First-principles data

- β-brass (CuZn) (space group Pm-3m): r2SCAN density of states N(E) averaged over approximately EF ± 0.2 eV 0.236 states/eV per atom, mean Fermi velocity ⟨vF⟩ 14.06 10⁵ m/s
- HfNbC2 (space group P4/mmm), 1 + 1 superlattice: r2SCAN e-ph resistivity at room temperature (I ∥ ab) 28.07 micro-ohm cm, e-ph resistivity at room temperature (I ∥ c) 17.09 micro-ohm cm, e-ph coupling constant 0.751, electron mean free path (EMFP) at room temperature 5.025 nm
- O1-lithium titanium disulfide, biaxial ε∥ = -0.8%, (112̄0) plane: PBEsol density of states N(E) averaged over approximately EF ± 0.2 eV 0.480 states/eV per atom, mean Fermi velocity ⟨vF⟩ 3.956 10⁵ m/s, polarization-averaged intraband plasma energy 3.937 eV, ⟨ρλ⟩ (orientational average) 14.04 10⁻¹⁶ Ω m², strain energy per atom 0.964 meV atom⁻¹, mean in-plane normal stress in the tension-positive convention -1.299 GPa
- Ti₂AlC MAX phase: r2SCAN average volume per atom 13.9 Å³/atom
- ZnGeN2 (space group R-3m), +1% biaxial strain in the (0001) plane: MACE-MPA-0 (machine-learned potential) strain energy per atom 2.799 meV atom⁻¹, mean in-plane normal stress in the tension-positive convention 4.393 GPa
- CuAu-ordered Ga₀.₅Al₀.₅As: GW (G0W0@PBE) calculated Eg^dir 1.877 eV
- Mo₃Rh (space group P6̄m2): LDA density of states N(E) averaged over approximately EF ± 0.2 eV 0.991 states/eV per atom, mean Fermi velocity ⟨vF⟩ 3.989 10⁵ m/s
- wurtzite ZnS (space group P63mc), at 2.5 GPa: PBEsol CBM effective mass 0.18 m_e [measured: ZnS (P63mc) at ambient pressure: electron mass = 0.28 m_e (experimental value quoted from Madelung's 1992 compilation)]
- hafnium silicon selenide (HfSiSe) (space group P4/nmm): PBEsol compression modulus 123 GPa
- GaAl₂BN₄ (space group I4̄2m), biaxial ε∥ = +1.6%, (100) plane: revTPSS average volume per atom 9.6 Å³/atom
- D022 niobium trialuminide: PBEsol average volume per atom 15.7 Å³/atom
- TiAg (space group P3̄m1): PBEsol density 7.740 g/cm3, average nearest-neighbor distance 2.803 Å, a-axis lattice constant 2.891 Å, cell parameter along the c axis 9.234 Å, Ag-site bond length averaged over the 12 nearest neighbours 2.893 Å